Calculations on Ta at the Ti position (site 2 of 2) in La₄Ti₃O₁₂ [R3̄] (1 out of 6) with rMS-RPBEl yield a calculated widest gap near the Fermi level of 3.265 eV and a calculated gap between filled and empty levels of 0.000 eV. Experimentally, La4Ti3O12 (R-3) has an optical gap of 3.9 eV (at an unstated temperature, from a diffuse-reflectance Tauc plot, on a powder).

With DFT-r2SCAN, we obtain for a neutral Ca antisite on the Ba site (site 1 of 3) in ordered Ba₀.₇₅Ca₀.₂₅ [C2/m] (calculated in a cell of 32 atoms) a density of states within about 0.4 eV of the Fermi level of 1.598 states/eV per atom.

Calculations on a 2D slab of GaAlS₃ [Cmc2₁] (1L nanosheet) with HSE06+D3 yield an electron affinity of 3.4 eV.

Calculations on the CaTiF₆(100) surface [C2/m] (12.3 Å thin film) with r2SCAN+rVV10 yield an ionization potential of 9.7 eV.

With r2SCAN+rVV10, we obtain for Mn at the Mo position in MoFe₄Pt [F4̄3m] (1 out of 4) (remark: doubtful) a substitution energy of 0.2 eV.

Calculations on Hg at the In position in In₆GaN₇ [R3̄] (1 out of 12) with optB88-vdW yield a calculated gap between filled and empty levels of 0.000 eV.

With PET-OMAD-S (machine-learned potential), we obtain for Ga₄AlN₂P₃ [R3m] a volume of 16 Å³/atom.

With DD-r2SCANH, we obtain for Y at the Ba position (site 1 of 2) in Ba₂ZnO₃ [C2/c] (1 out of 8) a calculated widest gap near the Fermi level of 3.512 eV and a calculated gap between filled and empty levels of 0.000 eV.

With r2SCAN+D3(BJ)-ATM, we obtain for a neutral Sb monovacancy in Sc₆WSb₂ [P31m] (vs. pure elements, 27 atoms/cell) a formation energy of 4.2 eV.

Calculations on NiAl2 [C2/m] with DFT-r2SCAN yield a density of states within about 0.2 eV of the Fermi level of 0.375 states/eV per atom.

Calculations on Pt at the vanadium position in high-pressure delta-V₂O₅ (1 out of 8) with AM05 yield a net spin moment of the cell of 1 μB and a largest spin moment on one atom of 0.478 μB.

With TASK, we obtain for Hf at the Ta position (site 2 of 2) in 6R-TaSe₂ (5.56% Hf-doped) (remark: doubtful: the cells may differ in a second way, such as a distortion that only some of them made, so their differences needn't come from the stated change) a density of states within about 0.4 eV of the Fermi level of 0.429 states/eV per atom.

Calculations on the Mg₂Ru₂Sn(100) surface [P4/mbm] (13.2 Å thin film) with DFT-PBEsol yield a work function of 3.9 eV.

With DFT (LDA), we obtain for Sb substituting for Te (next to 1 Be) in BeCd4Te5 [Cm] (1 in 15) (remark: doubtful: it includes the strain energy of another functional's geometry) a substitution energy of 1.5 eV.

Calculations on Sc₄FeGa₃ [P4/mmm] with MACE-MPA-0 (machine-learned potential) yield a volume of 18 Å³/atom.

Calculations on a neutral Nb monovacancy (14-fold site) in Nb₃Ru₄Al [P4/mmm] (vs. pure elements, 32 atoms/cell) with PET-OMAD-S (machine-learned potential) yield a formation energy of 1.1 eV.